GaGeMgNi2(10-10) surface in P3m1, treated as non-magnetic / DFT-r2SCAN / surface energy per unit area: 1.3 J m⁻²
PbSnO3 in Fd-3m / DFT-r2SCAN / theoretical density: 8.29 g/cm³ / energy above the lowest-energy combination of other phases: 179 meV per atom / cohesive energy E_c: 4.38 eV/atom / total DOS at the Fermi energy: 0.34 per eV per atom [measured: PbSnO3 (phase not stated): density = 8.1 g/cm³]
C2MnN2 in C2/m / r2SCAN+rVV10 / atomic volume: 14 Å³/atom
CdGa2S2Se2 in C2 / HSE06+D3 / atomic volume: 23 Å³/atom
NpGa2Si in P4/mmm / DFT-r2SCAN / enthalpy of formation: -0.4 eV/atom
LaLiO2 in P21/c / DFT-r2SCAN / atomic volume: 13 Å³/atom
Ru: the Ru(0001) surface with 3 N and 2 H added, structure c25df6 / PBEsol / ΔE vs. initial structure: -0.23 eV
ErOS2Sc(001) surface in P4/nmm / DFT-r2SCAN (remark: 4f levels left out) / VBM depth below vacuum: 5.4 eV
BaNiGe2 in Cmcm, (110) surface, no spin / DFT-r2SCAN / surface energy per unit area: 0.7 J m⁻²
CdNdOP in R-3m / DFT-r2SCAN / theoretical density: 6.40 g/cm³ / energy above the lowest-energy combination of other phases: -14 meV per atom
Hg2Zr5N4 in R-3m, (0001) surface / DFT-r2SCAN / WF: 4.4 eV
delafossite AgO2Sc(0001) surface in R-3m, alternative slab cut / r2SCAN+rVV10 (remark: may be polar) / surface energy per unit area: 2.2 J m⁻²
CuPN2 in I-42d, (101) surface / DFT-r2SCAN (remark: may be polar) / surface energy per unit area: 1.8 J m⁻²
CoGeLa2 in Pmmn / DFT-r2SCAN / atomic volume: 26 Å³/atom
SrSiAs2 in I-42d / DFT-r2SCAN / enthalpy of formation: -0.8 eV/atom
O6SbTiTl in P312 / DFT-r2SCAN / total magnetic moment per atom: 0.0 μB per atom
ScIr3B in Pm-3m / DFT-r2SCAN / atomic volume: 14 Å³/atom [measured: volume = 12.79 Å³/atom (diffraction)]
B19 PtV / r2SCAN+rVV10 / atomic volume: 14 Å³/atom [measured: PtV (P4/mmm): volume = 14.08 Å³/atom (diffraction)]
Al2AsSb/GaIn3As4 heterostructure with a cation-first interface and +0% strain in GaIn3As4 / DFT-PBEsol / strain magnitude in the barrier: 1.08 %
AlB2-type B2Mg in P6/mmm / DFT-PBE / theoretical density: 2.64 g/cm³ / energy above the lowest-energy combination of other phases: -14 meV per atom / cohesive energy E_c: 4.80 eV/atom / total DOS at the Fermi energy: 0.23 per eV per atom [measured: density = 2.633 g/cm³ (AlB2 type, powder, calculated from lattice constants, X-ray), cohesive energy = 323.3 kcal/mol (derived from formation enthalpy at 298 K)]
LiCa in Pm-3m / r2SCAN+rVV10 / atomic volume: 32 Å³/atom
HgIn2Se4 in I-4 / DFT-HSE06 / calculated E_gap: 1.5 eV [measured: band gap = 1.58 eV (experimental column of Table 2)]
As4La5Sb in P4/nmm / r2SCAN+rVV10 / total magnetic moment per atom: 0.0 μB per atom
SnSe with 10^20.03 sodium dopant atoms per cubic centimetre, synthesized at 575 °C with the anion share set to 1 / r2SCAN (remark: in holes, at the solubility limit) / log10 of the doping limit in cm⁻³: 20.51